HSE03 run on ordered Ga0.4Al0.6As(010) surface (Cm, #8), 4.0 Å film finished: calculated bandgap energy = 2.31 eV
r2SCAN+D3(BJ) run on NiO2 (P6_3mc, #186), two-dimensional structure, 2 layers finished: calculated bandgap energy = 1.52 eV
PBEsol run on fergusonite TbTaO4(010) surface, 10.9 Å film finished: calculated bandgap energy = 0.00 eV; vs observed: bulk TbTaO4 (C2/c): band gap = 4.0 eV (optical transmittance)
r2SCAN run on Ca2CdAsBi(100) surface (Cmc2_1, #36), 4.5 Å film finished: calculated bandgap energy = 0.45 eV
HSE06 run on Sc2ZrO(10-10) surface (P6_3/mmc, #194), 13.6 Å film finished: calculated bandgap energy = 0.00 eV
HSEsol run on ZrAu2Al (Fm-3m), (110) surface, 4.6 Å film finished: calculated bandgap energy = 0.00 eV
PBEsol run on Sc3NiIn2 (P4/mmm, #123) finished: calculated bandgap energy = 0.00 eV
PBEsol run on ZrTi2Nb2N5(110) surface (I4mm, #107), 4.4 Å film finished: calculated bandgap energy = 0.00 eV
LDA run on PdPtSb2 (P-3m1, #164) finished: calculated bandgap energy = 0.00 eV
HSE03 run on ZrTi4Ir(100) surface (C2/m, #12), 4.0 Å film finished: calculated bandgap energy = 0.00 eV
HSEsol run on Mn2Rh3Sb (P-3m1) finished: calculated bandgap energy = 0.00 eV
HSE06 run on Au (Fm-3m), (10-10) surface, 11.1 Å film finished: calculated bandgap energy = 0.00 eV; vs observed: bulk Au (Fm-3m): band gap = 0 eV (a metal, no gap)